{"formula": "C54 titanium digermanide", "sg": "#70", "xc": "PBE", "heat of formation [eV/atom]": -0.42}
{"formula": "titanium(IV) oxide(B)", "case": "(001) surface, slab thickness = 19.0 Å", "xc": "LDA", "CBM depth below vacuum [eV]": 4.91, "experiment": "TiO2 (rutile, P42/mnm): electron affinity = 4 eV (single crystal, derived from Au barrier height, assuming effective mass 9 m0, Au Schottky barrier)"}
{"formula": "orthorhombic GaAlN₂", "sg": "#31", "xc": "PBEsol", "lattice constant a [Å]": 3.146, "cell parameter along the b axis [Å]": 5.447, "c-axis length [Å]": 5.092}
{"formula": "trigonal tin(IV) oxide (0001)", "sg": "#152", "case": "slab thickness = 6.4 Å", "xc": "r2SCAN", "surface energy [J/m^2]": 1.00}
{"formula": "lonsdaleite germanium (11-20)", "case": "8.1 Å slab, dangling bonds saturated with H", "xc": "RPBE", "CBM depth below vacuum [eV]": 3.00}
{"formula": "Ba2HfZrO6", "sg": "P4/mmm", "xc": "mBJ", "remark": "doubtful", "hole effective mass m_h* harmonically averaged over directions [mₑ]": 1.468}
{"formula": "Hf3ZrS4Te4", "sg": "Cm", "xc": "MACE-MPA-0 (machine-learned potential)", "remark": "doubtful: it includes the strain energy of another functional's geometry", "heat of formation [eV/atom]": -1.19}
{"formula": "wurtzite zinc monosulfide (10-10)", "sg": "#186", "case": "slab thickness = 9.8 Å", "xc": "PBE0@PBE", "CBM depth below vacuum [eV]": 2.91, "experiment": "ZnS (phase not stated): electron affinity = 3.9 eV (300 K)"}
{"formula": "1T-SnSSe", "case": "isolated sheet, number of layers: 3", "xc": "HSE06@PBE", "remark": "doubtful", "VBM depth below vacuum [eV]": 6.11}
{"formula": "B2 MgAu", "sg": "#221", "xc": "RPBE+D3", "DOS within ~0.2 eV of E_F [states/eV per atom]": 0.271, "average Fermi velocity [10⁵ m/s]": 13.06}
{"formula": "CsSn2Cl5", "sg": "I4/mcm", "xc": "r2SCAN", "density [g/cm^3]": 3.582, "average nearest-neighbour interatomic distance [Å]": 2.748, "lattice constant a [Å]": 8.181, "c-axis length [Å]": 15.17, "Cs–neighbour distance averaged over the 10 closest atoms [Å]": 3.642, "experiment": "a = 8.153, c = 14.882 Å (diffraction)"}
{"formula": "tetragonal LiFeP", "sg": "#129", "case": "neutral V_Fe, calculated in a cell of 24 atoms", "xc": "PBEsol", "DOS within ~0.4 eV of E_F [states/eV per atom]": 0.491}
{"formula": "rhombohedral strontium nitride iodide", "sg": "#166", "case": "O_N, 1 of 7 replaced", "xc": "PBEsol", "lattice constant a [Å]": 3.955, "c-axis length [Å]": 22.94, "mean dopant-site bond length (CN = 6) [Å]": 2.667, "per-atom volume change ΔV/V_0 [%]": -1.008}
{"formula": "rock-salt HfC", "sg": "Fm-3m", "case": "Ti substituting for Hf, 1 in 16", "xc": "MACE-MPA-0 (machine-learned potential)", "energy of substitution [eV]": 0.67}
{"formula": "hexagonal Pd₆AlBBi", "sg": "#174", "case": "neutral Bᵢ, calculated in a cell of 27 atoms", "xc": "rev-vdW-DF2", "DOS within ~0.4 eV of E_F [states/eV per atom]": 0.284}
{"formula": "fluorite-type niobium dihydride", "case": "C_H, 1 of 16 replaced", "xc": "LAK", "DOS within ~0.4 eV of E_F [states/eV per atom]": 0.401}